Computed values

With HSE06, we obtain for YGe2 (I4/mmm) a calculated bandgap energy of 0.00 eV. In experiments on YGe2 (phase not stated), the band gap is 0 eV (a metal, no gap).
With HISS, we obtain for Hg₃LiPd₂Y₆ (No. 107) a calculated bandgap energy of 0.00 eV.
With r²SCAN, we obtain for PtLaP (No. 187) a ρ(300 K) of 67.8 μΩ·cm.
With r²SCAN, we obtain for GaMoTa (No. 107) a lattice parameter along the a axis of 3.362 Å, a c lattice constant of 8.578 Å, a crystallographic density Dx of 11.87 g/cc and an avg. NN distance rNN of 2.755 Å.
Calculations on B2 PdAl (Pm-3m) (+2.25% shear strain between [110] and [001]) with HSE06 yield a calculated bandgap energy of 0.00 eV.
With GGA-PBEsol, we obtain for Ga2Al5As7 (R3m) a longitudinal acoustic velocity (polycrystalline average) of 5.495 km/s, a vt (polycrystal) of 3.124 km/s and a θD from elastic constants of 364.7 K.
Calculations on TaSi2 (Cmcm) (on the lattice of HfSi2) with PET-OMAD-S (machine-learned potential) yield a lowest zone-centre optic mode frequency (negative when imaginary) of 43.62 1/cm.
With HSE06, we obtain for Lu3ScC2F4 (Cm) a calculated bandgap energy of 1.85 eV.
With GGA-PBEsol, we obtain for zinc sulfide (ZnS) (No. 156) ((112̄0) plane strained biaxially by +2%, remaining dimensions unchanged) (remark: without LO-TO splitting) a highest optical phonon frequency at Γ of 322 1/cm. Measurements on unstrained ZnS (F-43m) find a highest zone-centre phonon of 277 cm⁻¹ (Raman scattering at room temperature).
Calculations on TaSbO5 (P4/n) with MACE-MPA-0 (machine-learned potential) yield a formation energy per atom of -2.13 eV atom⁻¹.
With PET-OMAD-S (machine-learned potential), we obtain for Mg₂BaO₃ (No. 71) (pressure: 4 GPa) an isotropic average of the lattice thermal conductivity tensor at 300 K of 10.01 W m⁻¹ K⁻¹ and a direction-averaged lattice contribution to the thermal conductivity at 300 K with every element isotopically pure of 10.23 W m⁻¹ K⁻¹.
With GGA-PBEsol, we obtain for InAg₂Au (No. 119) an atomic volume of 17.8 Å3/atom.
With r²SCAN, we obtain for NbSrNO₂ (No. 99) (remark: without LO-TO splitting) a highest optical phonon frequency at Γ of 834 1/cm.
Calculations on Ti6Nb2CN (Fm-3m) with LDA (remark: doubtful: it includes the strain energy of another functional's geometry) yield an E_mix (ref. Ti₃NbN and Ti₃NbC, both Pm3̄m) of -7.849 meV/atom.
Calculations on GaB₂P₂Sb (No. 156) (pressure: 20 GPa) with r²SCAN yield a volume change of -13.02 %.
With HSE06, we obtain for ordered Si₀.₅Sn₀.₅ (No. 69) a calculated bandgap energy of 0.00 eV.
With LDA, we obtain for InHf₅ (No. 123) (keeping the Nb₅In lattice) an average DOS within approximately ±0.2 eV of the Fermi level of 1.220 states/eV per atom.
Calculations on ZnCuLaMg (No. 216) with r²SCAN yield an atomic volume of 21.1 Å3/atom.
Calculations on Cu₄Si (No. 87) ([001] axis strained uniaxially by +1.5%) with r²SCAN (remark: without LO-TO splitting) yield a highest optical phonon frequency at Γ of 282 1/cm.
Calculations on ordered Ba₀.₂₅Ca₀.₇₅Se (No. 123) with GGA-PBEsol yield a calculated smallest direct gap of 1.774 eV.
Calculations on Al₃CdLa₃Ge₂ (No. 189) with HSE06 yield a formation energy per atom of -0.63 eV atom⁻¹.
With PET-OMAD-S (machine-learned potential), we obtain for In₂ScYN₄ (No. 123) (+2.4% (001) biaxial strain) a lowest zone-centre optic mode frequency (negative when imaginary) of -159.8 1/cm.
With PET-MAD-S 1.6 (machine-learned potential), we obtain for Mo₃V₂Hf (No. 65) (remark: without LO-TO splitting) a highest optical phonon frequency at Γ of 247 1/cm.
Calculations on Ba2LaSbO6 (C2/m) (on the lattice of Ba2LaBiO6) with GGA-PBEsol (remark: without LO-TO splitting) yield a highest optical phonon frequency at Γ of 651 1/cm.